Calculations on Fe2CoPd5 (space group P4/mmm) (-1.5% biaxial strain in the (100) plane) with WC yield a magnetic moment per atom of 1.21 μB per atom.
With PBEsol, we obtain for tetragonal Al₂PAs (space group P-4m2) (uniaxial [110] strain of +1%) (remark: doubtful) an ε(0) of 11.1.
With PET-OMAD-S+D3(BJ) (machine-learned potential), we obtain for Sn3Ge3N8 (space group P-6) (+2% uniaxial strain along [1-100], other dimensions held) a strain energy of 2.264 meV/atom and a uniaxial stress σ (positive in tension) of 2.648 GPa.
Calculations on orthorhombic KLuSn₂O₆ (space group Amm2) with SevenNet-l3i5 (machine-learned potential) yield a ΔH_f of -2.03 eV/atom.
Calculations on orthorhombic HfZr₂NbS₈ (space group Pmm2) with PBE yield a mean atomic volume of 20.3 Å³ per atom.
Calculations on LaAlO3 (space group P3m1) with HSE03 yield a theoretical bandgap of 3.20 eV. Experimentally, LaAlO3 (perovskite) has a band gap of 5.6 eV (d-state bandgap).
Calculations on hexagonal Rb₃Ag₃Bi₂ (space group P-6m2) (in the unit cell of K₃Ag₃Bi₂) with r2SCAN yield an average nearest-neighbor distance ⟨d_NN⟩ of 3.078 angstrom and a mean first-shell distance at the Rb site of 3.478 angstrom.
Calculations on Sc4In3N7 (space group C2/m) (+1% uniaxial strain along [010]) with PBE yield a frequency of the lowest Γ-point optical mode (negative values denote imaginary frequencies) of 128.9 cm⁻¹, a direction-averaged optical dielectric constant of 9.632 and a direction-averaged n(0) of 3.103.
With CHGNet 0.3.0 (machine-learned potential), we obtain for Nb2O5 (space group Pbam) (+1% uniaxial strain along [010]) (remark: doubtful: it relaxed to a cell whose proportions differ from the given one's by over 8%) a mean atomic volume of 18.5 Å³ per atom. Measurements on unstrained Nb2O5 (C2/c) find a volume of 11.91 Å³/atom (diffraction).
Calculations on rhombohedral Sc₄Al₃N₇ (space group R3m) with MACE-MPA-0 (machine-learned potential) yield a ΔH_f of -1.59 eV/atom.
Calculations on wurtzite InN (space group P6₃mc) (pressure: 3 GPa) with PET-MAD-S 1.6 (machine-learned potential) (remark: without LO-TO splitting) yield a highest optical phonon frequency at Γ of 587 cm⁻¹. As measured, InN (F-43m) has a highest zone-centre phonon of 457 cm⁻¹ (film, Raman scattering).
Calculations on tetragonal SnGeSi₁₄ (space group P-42m) with r2SCAN yield a ΔH_f of 0.04 eV/atom.
Calculations on tetragonal Pb₂AlNbO₆ (space group P4/mmm) with LDA (remark: without LO-TO splitting) yield a highest optical phonon frequency at Γ of 739 cm⁻¹.
With optB88-vdW, we obtain for a free-standing 2D crystal of InS an electron affinity of 4.91 eV.
With PBE+D3(BJ), we obtain for trigonal W₃NbS₂Se₆ (space group P3m1) a density of electronic states g(E) within roughly 0.4 eV on either side of the Fermi level of 0.205 states/eV per atom.
Calculations on orthorhombic ZrTi₂VSi₄ (space group Pmmm) with LDA yield a density of electronic states g(E) within roughly 0.2 eV on either side of the Fermi level of 0.581 states/eV per atom.
With PBE+D3(BJ), we obtain for monoclinic SnGeSe₄ (space group P2/m) (uniaxial [001] strain of +2%) a longest Ge–X distance (X = first-shell neighbor) of 2.631 angstrom and a mean transverse normal strain of -0.801 %.
Calculations on orthorhombic SrH₄O₃ (space group Pmc2₁) (under biaxial strain of +0.8% in the (100) plane) with optB88-vdW (remark: doubtful) yield a hole conductivity effective mass (directional harmonic mean) of 3.073 m_0.
Calculations on In2AlAs3 (space group P3m1) with PET-OMat-S (machine-learned potential) yield a C44 of 25.87 GPa, a ν (Hill average) of 0.271, an estimated Vickers hardness (empirical correlation) of 4.361 GPa, a longitudinal wave velocity of the polycrystalline aggregate of 4.354 km/s, a transverse elastic wave velocity in the polycrystal of 2.442 km/s and a Debye temperature Θ_D from the average sound velocity of 268.0 K.
Calculations on rhombohedral LuGaO₃ (space group R3c) with LDA yield a bulk modulus B of 170 GPa.
Calculations on monoclinic MnFe₃B₄ (space group Pm) with PET-OMat-S (machine-learned potential) yield a frequency of the lowest Γ-point optical mode (negative values denote imaginary frequencies) of 206.9 cm⁻¹.
Calculations on Sn5Ge3O8 (space group Imm2) (+1.5% biaxial strain in the (001) plane) with HSE06@PBE yield a theoretical direct gap E_g,dir of 1.318 eV.
With PET-OMAD-S (machine-learned potential), we obtain for NaSnP (space group P63mc) a bulk modulus B of 30 GPa.
With r2SCAN, we obtain for orthorhombic SrCr₂O₄ (space group Pmn2₁) a theoretical band gap on the k-point mesh, which may exceed the true gap (0 if below 0.1 eV) of 2.66 eV.
With r2SCAN, we obtain for Pd3Au (space group I4/mmm) a density of electronic states g(E) within roughly 0.2 eV on either side of the Fermi level of 1.276 states/eV per atom.
With HSE06@PBE, we obtain for tetragonal Ag₂InGaS₄ (space group I-4) ([001]–[100] shear strain: +5.4%) a theoretical bandgap of 1.63 eV.
Calculations on trigonal TaNbVN₃ (space group P3m1) (uniaxial [1-100] strain of -1%) with LDA yield an a of 2.839 angstrom, a lattice constant c of 8.318 angstrom, a density ρ of 10.42 g/cm³, an average nearest-neighbor distance ⟨d_NN⟩ of 2.127 angstrom, a min. V–1NN distance of 2.073 angstrom and a longest V–X distance (X = first-shell neighbor) of 2.090 angstrom.
Calculations on monoclinic VPtTe₄ (space group P2/m) (under biaxial strain of -3% in the (001) plane) with PBE+D3(BJ) yield a density of electronic states g(E) within roughly 0.2 eV on either side of the Fermi level of 0.519 states/eV per atom, a spin polarization P close to the Fermi level of 37.41 %, a largest local magnetic moment (spin contribution) of 1.597 μ_B, a strain energy of 9.494 meV/atom and an average in-plane stress (σ_xx + σ_yy)/2 (tensile > 0) of -2.161 GPa.
With MACE-MPA-0 (machine-learned potential), we obtain for rhombohedral SrZnSeTe (space group R3m) a mean atomic volume of 27.9 Å³ per atom.
Calculations on zinc-blende InP (space group F-43m) (+0.5% biaxial strain in the (001) plane) with HSE06 yield a theoretical direct gap E_g,dir of 0.984 eV. In the lab, unstrained InP (zincblende, F-43m) shows a band gap of 1.34 eV (300 K, direct).
With SevenNet-0 (machine-learned potential), we obtain for tetragonal ZrGeO₄ (space group P-4m2) a ΔH_f of -2.25 eV/atom.
Calculations on tetragonal Hf₂HgN₂ (space group P4mm) with PBE yield a density of electronic states g(E) within roughly 0.2 eV on either side of the Fermi level of 0.419 states/eV per atom.